Simulation summary

LiPd2 [Fd-3m]; PET-MAD-S 1.6 (machine-learned potential); volume: 16.5 Å³/atom
ZnSbP [R3m]; r2SCAN; density of states within about 0.4 eV of the Fermi level: 0.291 states/eV per atom
CsNiS2 [R-3m]; HISS; density of states within about 0.4 eV of the Fermi level: 0.329 states/eV per atom; spin polarisation near the Fermi level: 98.11 %; largest spin moment on one atom: 1.418 μB
MgAlGaSe4 [P2], 2 + 2 superlattice; HSE06; mean electron effective mass: 0.20 m_e
Mn3Co [P-6m2]; MEAM (force field); bulk modulus: 153 GPa
BaHOCl [P6_3mc]; PBEsol+D3(BJ) (remark: doubtful); hole mass (harmonic mean over directions): 3.859 m_e
MoPdPt [Cmmm], m/n superlattice, m = 1, n = 1; r2SCAN; mean distance from Pt to its 12 nearest neighbours: 2.789 Å
TiMoS2Te2 [P3m1]; LDA; density of states within about 0.4 eV of the Fermi level: 0.457 states/eV per atom
aluminum arsenide (AlAs) [P4_2/mnm]; HSE06; calculated band gap: 2.07 eV; vs observed: AlAs (F-43m): band gap 2.2 eV (0 K)
Rh6FeIr [P-3m1], m/n superlattice, m = 2, n = 2; PBEsol; formation energy: -0.01 eV/atom
Mn2Cu5Ni5 [Pmc2_1], m/n superlattice, m = 2, n = 2; MACE-MPA-0 (machine-learned potential); shear modulus (Hill average): 58.23 GPa; Young's modulus (Hill average): 153.7 GPa; Poisson's ratio (Hill average): 0.319; longitudinal speed of sound in a polycrystal: 5.097 km/s; transverse speed of sound in a polycrystal: 2.626 km/s; elastic Debye temperature: 384.3 K
Hf4Pd [I4/mmm]; PET-OMat-S (machine-learned potential); volume: 20.7 Å³/atom
OsRuAl4 [P2_1/c], m/n superlattice, m = 2, n = 2; PBEsol (remark: doubtful: differences from other cells or methods may come from unequal k-meshes, smearings or other settings); density of states within about 0.4 eV of the Fermi level: 0.384 states/eV per atom
Hf4Au2AlIn [P4/nmm], 2 + 2 superlattice; r2SCAN; density of states within about 0.4 eV of the Fermi level: 0.762 states/eV per atom
HfVTe4 [P-3m1], 2 + 2 superlattice; r2SCAN+D3(BJ); density of states within about 0.4 eV of the Fermi level: 0.525 states/eV per atom; spin polarisation near the Fermi level: 56.73 %; elastic constant C11: 51.71 GPa; elastic constant C12: 49.25 GPa; elastic constant C13: 14.35 GPa; elastic constant C33: 42.43 GPa
NaSrSb [F-43m]; HSE06; density: 3.469 g/cm³; mean distance to the nearest neighbour: 3.306 Å; lattice constant a: 7.634 Å; mean distance from Sr to its 4 nearest neighbours: 3.306 Å
zinc-blende cobalt mononitride; rSCAN; density of states within about 0.4 eV of the Fermi level: 0.718 states/eV per atom
Hf2Zr2CN2 [P2], m/n superlattice, m = 2, n = 2; rev-vdW-DF2; calculated band gap: 0.00 eV
rock-salt lead selenide [Fm-3m]; r2SCAN; shear modulus (Hill average): 29.53 GPa; Young's modulus (Hill average): 74.39 GPa; elastic constant C11: 128.1 GPa; elastic constant C12: 13.29 GPa; elastic constant C44: 18.29 GPa; Poisson's ratio (Hill average): 0.260; vs observed: shear modulus 25.3 GPa (rock salt, ultrasonic sound velocity), Young's modulus 65.2 GPa (rock salt, ultrasonic sound velocity), C11 123.7 GPa (300 K), C12 19.3 GPa (rock salt, 298 K), C44 15.9 GPa (rock salt, 298 K), Poisson's ratio 0.291 (isotropic average of measured elastic constants)
SrPb2 [P-3m1]; HSE06; formation energy: -0.43 eV/atom
tetragonal perovskite barium titanate; DD-PBE0; calculated band gap: 3.34 eV; vs observed: band gap 3.2 eV (tetragonal, approximate)
TaVIr2 [P4/mmm], m/n superlattice, m = 4, n = 4; r2SCAN; volume: 14.8 Å³/atom
NbIn [R-3m]; HSE06; density of states within about 0.4 eV of the Fermi level: 0.548 states/eV per atom
IrPtAl2 [Fm-3m], m/n superlattice, m = 1, n = 1; SCAN; formation energy: -1.10 eV/atom